Calculated properties

Crystal & Space group & System & Method & Remark & V/N [Å³ per atom] & experiment \\
\hline
C$_2$H$_6$Hg$_2$O$_6$S$_2$ & C2/c & at 4.5 GPa & MACE-MPA-0+D3(BJ) (machine-learned potential) & - & 11.3 & - \\
MgZn$_4$SSe$_4$ & R3m & +1.5% biaxial strain in the (10-10) plane & DFT-PBEsol & - & 22.8 & - \\
Cs2AgAuS2 & P-6m2 & P-6m2 order with 0% unlike pairs & DFT-PBEsol & - & 28.1 & - \\
BaAlBr$_6$ & Fm-3m & - & PET-OMat-S (machine-learned potential) & - & 46.9 & - \\
Ba2Zr2N5 & P4/mmm & - & r2SCAN+rVV10 & - & 17.5 & - \\
MgZn2F6 & P-31m & - & DFT-PBEsol & - & 11.2 & - \\
Ti4C3O & Cmmm & - & DFT-r2SCAN & - & 10.0 & - \\
CuTiNS & R-3m & - & DFT-r2SCAN & - & 12.8 & - \\
Sr$_2$ScNbO$_6$ & I4/m & - & DFT-PBEsol & - & 12.9 & - \\
RuCuAl4 & P4/mmm & +0.75% biaxial strain in the (001) plane & DFT-PBEsol & - & 16.4 & - \\
rock-salt CoO & Fm-3m & +0.8% biaxial strain in the (110) plane & SOGGA & not the ground state & 8.9 & unstrained CoO (Fm-3m): volume 9.71 Å³/atom (diffraction) \\
CaPdAgPb$_2$ & I-4m2 & - & WC & - & 25.1 & - \\
NbSCl2 & C2 & - & rev-vdW-DF2 & - & 23.0 & - \\
Ti$_2$Ta$_2$Nb$_2$C$_3$ & C2/m & +1.5% biaxial strain in the (001) plane & SevenNet-0 (machine-learned potential) & - & 14.2 & - \\
Eu$_2$H$_3$Cl & P-3m1 & +0.8% biaxial strain in the (0001) plane & PET-OMat-S (machine-learned potential) & - & 16.2 & - \\
CdBeSeTe & R3m & - & PBE0 & - & 25.5 & - \\
Ag4Sn & C2/m & +3.6% biaxial strain in the (100) plane & DFT-HSE06 & - & 19.0 & - \\
PbSiGe$_2$ & Pmm2 & - & MACE-MPA-0 (machine-learned potential) & - & 26.5 & - \\
GaSeBr7 & Pc & -1% uniaxial strain along [100] & rev-vdW-DF2 & - & 33.3 & unstrained GaSeBr7 (Pc): volume 33.69 Å³/atom (208 K, diffraction) \\
HfTiO$_4$ & P-42$_1$m & -0.8% biaxial strain in the (001) plane & DFT-PBEsol & - & 11.2 & - \\
MnCu4ZnInGa & P4/mmm & - & MACE-MPA-0 (machine-learned potential) & doubtful: it relaxed to a cell whose proportions differ from the given one's by over 8% & 14.2 & - \\
NiPtAg$_4$Cu$_{10}$ & Pm & -1.5% uniaxial strain along [001] & EAM (force field) & - & 13.4 & - \\
BaCa5O6 & C2/m & +1.5% biaxial strain in the (001) plane & rigid-ion Morse (force field) & - & 14.9 & - \\
Cd$_3$Hg$_2$Se$_5$ & Imm2 & - & Stillinger-Weber (force field) & - & 27.9 & - \\
Cu2AlGaO4 & P-6m2 & - & AM05 & - & 10.5 & - \\
In$_2$SeS & P-6m2 & - & rev-vdW-DF2 & - & 28.4 & - \\
Fe$_3$As & Pm-3m & - & DFT-PBEsol & - & 11.6 & - \\
CaSnTe2 & P4/mmm & - & vdW-DF-cx & - & 32.0 & - \\
VFeRhPt & Pmmm & at 12 GPa & LAK & doubtful & 13.6 & - \\
GeH$_8$ & I-4m2 & at 1 GPa & rev-vdW-DF2 & doubtful: two programs disagree under rev-vdW-DF2 & 10.3 & - \\
Zn$_4$SSe$_3$ & Pm & - & DFT-HSE06 & - & 22.3 & - \\
CuS$_2$O$_7$ & P-1 & at 3 GPa & DFT-PBEsol & - & 12.7 & - \\